Calculated properties

## orthorhombic lithium metaarsenate (LiAsO3) (space group Pnma)
r2SCANh results
computed bandgap energy: 4.31 eV

## tetragonal Hg2FeF5 (space group I-4)
DFT (r2SCAN) results
atomic volume: 22.5 Å^3/atom

## tetragonal NaRuAs (space group P4/nmm)
DFT (r2SCAN) results
density: 5.78 g/cc
formation energy with respect to competing phases: -69 meV atom⁻¹
E_coh: 3.91 eV/atom
DOS at the Fermi level: 0.26 per eV per atom

## cubic manganese(II) telluride (MnTe) (space group F-43m)
r2SCAN+rVV10 results
maximum local magnetic moment: 4.34 μ_B
net magnetization: 0.00 T
energy advantage of parallel spin alignment over the best alternative arrangement: -110 meV per magnetic atom
experiment: MnTe (NiAs type, P63/mmc): ordered moment 5 μB (for Mn)

## tetragonal dimagnesium nickel tetrahydride (Mg2NiH4) (space group I-42m)
r2SCAN+rVV10 results
atomic volume: 9.7 Å^3/atom
experiment: Mg2NiH4 (C2/m): volume 9.81 Å³/atom (diffraction)

## monoclinic Cs2Au2ZnAs2 (space group C2/m), start: HSE06
GW (G0W0 from HSE06) results
computed bandgap energy: 2.91 eV

## Fr2NaAcCl6 (space group P-3m1)
hybrid DFT (HSE06) results
E_f: -2.25 eV/atom

## monoclinic sodium ferrate(V) (Na3FeO4) (space group P2/c)
DFT (r2SCAN) results
magnetic moment: 0.00 μB/atom

## CoPdP (space group P4/nmm), (001) surface, no spin
DFT (r2SCAN) results
surface energy γ: 1.47 J/m2

## Tl2NiSbO5 (space group P1)
DFT (r2SCAN) results
computed minimum direct energy gap: 1.57 eV

## tetragonal NaRu2Ge2 (space group I4/mmm)
DFT (r2SCAN) results
remark: the magnetic order is undecided
magnetic moment: 0.00 μB/atom

## RuReCl6 (space group P-31m)
r2SCAN+rVV10 results
magnetic moment: 0.00 μB/atom